Computed values

r²SCAN0 predicts that Sr<sub>4</sub>CaO<sub>5</sub> (space group I4/m, No. 87) has a static permittivity of 16.8.
r²SCAN+rVV10 predicts that MgCdTe<sub>2</sub> (space group P-4m2, No. 115) has a static permittivity of 8.7.
r²SCANh predicts that Pb<sub>4</sub>Hf<sub>3</sub>TiO<sub>12</sub> (space group Pm, No. 6) has a static permittivity of 66.4.
r²SCANh gives mullite-type Bi<sub>2</sub>Ga<sub>4</sub>O<sub>9</sub> a static permittivity of 17.5.
DFT-HSE06 predicts that BaPbAl<sub>4</sub>O<sub>8</sub> (space group Imm2, No. 44) has a static permittivity of 18.3.
r²SCAN, with HSE06's ε∞ predicts that ScMoO<sub>4</sub> (space group P2/c, No. 13) has a static permittivity of 51.0.
DFT-r2SCAN gives TaNbO<sub>2</sub>N<sub>2</sub> (space group P2<sub>1</sub>, No. 4) a static permittivity of 27.6.
r²SCAN+U, with HSE06's ε∞ gives double perovskite Ba<sub>2</sub>NiMoO<sub>6</sub> a static permittivity of 21.3.
DFT-r2SCAN predicts that MgHgSi<sub>2</sub>P<sub>4</sub> (space group I-4, No. 82) has a static permittivity of 12.7.
DFT-r2SCAN gives BaGeS<sub>3</sub> (space group P2<sub>1</sub>/c, No. 14) a static permittivity of 12.8.
HSE06+D3 gives 2H-tin disulfide a static permittivity of 13.3. As measured, it has a static permittivity of 6.2 (along c).
DFT-HSE06 gives Ba<sub>2</sub>HfTiO<sub>6</sub> (space group Fm-3m, No. 225) a static permittivity of 85.7. Experimentally, BaHf0.5Ti0.5O3 (alloy, Pm-3m) has a static permittivity of 90 (film, approximate, after 700 °C anneal, on TiN).
r²SCAN0 gives sodium hexafluorostannate (space group P4<sub>2</sub>/mnm, No. 136) a static permittivity of 4.3.
DFT-HSE06 gives monoclinic aluminum niobate a static permittivity of 12.3. Experimentally, it has a static permittivity of 12 (ceramic, at microwave frequency).
r²SCANh gives BaSbO<sub>2</sub>Cl (space group Cmcm, No. 63) a static permittivity of 10.1.
r²SCAN+rVV10, with HSE06's ε∞ gives Mg<sub>4</sub>MnS<sub>5</sub> (space group I-4, No. 82) a static permittivity of 6.4.